titanium(III) chloride (R-3), under 3 GPa / HSE06+D3(BJ) / cell volume per atom: 21.0 Å3/atom; vs observed: TiCl3 (R-3) at ambient pressure: volume = 24.04 Å³/atom (diffraction)
RbLiSnCl6 (P312), at 3 GPa / DFT (PBEsol) / cell volume per atom: 25.4 Å3/atom
AgHf<sub>4</sub>Ir (P4/mmm) / DFT (r2SCAN) / cell volume per atom: 19.6 Å3/atom
CuLuNO (P4/mmm) / DFT (PBEsol) / cell volume per atom: 11.4 Å3/atom
ZrRhSb (F-43m) / PET-MAD-S 1.6 (machine-learned potential) / cell volume per atom: 20.8 Å3/atom
RuCo2Ni2 (R-3m), +0.8% biaxial strain in the (0001) plane / DFT (r2SCAN) / cell volume per atom: 11.5 Å3/atom
Bi<sub>2</sub>Sc<sub>3</sub>Se (Immm) / AM05 / cell volume per atom: 24.3 Å3/atom
SiS2 (Pna21) / SCAN+rVV10 / cell volume per atom: 21.5 Å3/atom; vs observed: SiS2 (I-42d): volume = 21.34 Å³/atom (diffraction)
Au<sub>2</sub>Br<sub>3</sub>IRb<sub>6</sub> (C2) / DFT (PBEsol) / cell volume per atom: 41.7 Å3/atom
2H-tin(IV) sulfide / HSE06+D3(BJ) / cell volume per atom: 21.8 Å3/atom
Se<sub>2</sub>SnTe<sub>2</sub>Zn<sub>2</sub> (P2), under 2 GPa / DFT (PBEsol) / cell volume per atom: 26.6 Å3/atom
In2GeS (R-3m) / MS0 / cell volume per atom: 22.5 Å3/atom
Pt2PdGa (Fmmm) / r²SCAN+SOC / cell volume per atom: 14.9 Å3/atom
NaPbSb (P6<sub>3</sub>mc) / PET-MAD-S 1.6+D3(BJ) (machine-learned potential) / cell volume per atom: 31.1 Å3/atom
Ca<sub>2</sub>Cd<sub>3</sub>Se<sub>4</sub>Te (Cm) / hybrid DFT (HSE06) / cell volume per atom: 25.5 Å3/atom
312 MAX phase C<sub>2</sub>GeTi<sub>3</sub> / DFT (r2SCAN) / cell volume per atom: 12.3 Å3/atom
MgPb<sub>4</sub>S<sub>5</sub> (R-3m) / DFT (r2SCAN) / cell volume per atom: 24.8 Å3/atom
gallium(III) nitride / DFT (PBEsol) / cell volume per atom: 11.4 Å3/atom; vs observed: volume = 11.52 Å³/atom (diffraction)
VRuIrGa (F-43m), at 4.5 GPa / DFT (LDA) / cell volume per atom: 12.9 Å3/atom
wurtzite beryllia (P6<sub>3</sub>mc), under uniaxial strain of +1% in the [1-100] direction / SG4 / cell volume per atom: 6.9 Å3/atom; vs observed: unstrained BeO (P63mc): volume = 6.90 Å³/atom (diffraction)
Na3Ag3Sb2 (R-3m) / MACE-MPA-0 (machine-learned potential) / cell volume per atom: 26.8 Å3/atom
lithium nitridoborate (P4<sub>2</sub>/mnm), under 10 GPa / SOGGA / cell volume per atom: 8.2 Å3/atom; vs observed: Li3BN2 (P42/mnm) at ambient pressure: volume = 9.45 Å³/atom (diffraction)
AgAl<sub>2</sub>PdTa<sub>2</sub> (C2/m) / DFT (PBEsol) / cell volume per atom: 15.6 Å3/atom
AgAuLu<sub>2</sub>S<sub>6</sub>Sr<sub>2</sub> (Amm2) / PBEsol+D3 / cell volume per atom: 21.1 Å3/atom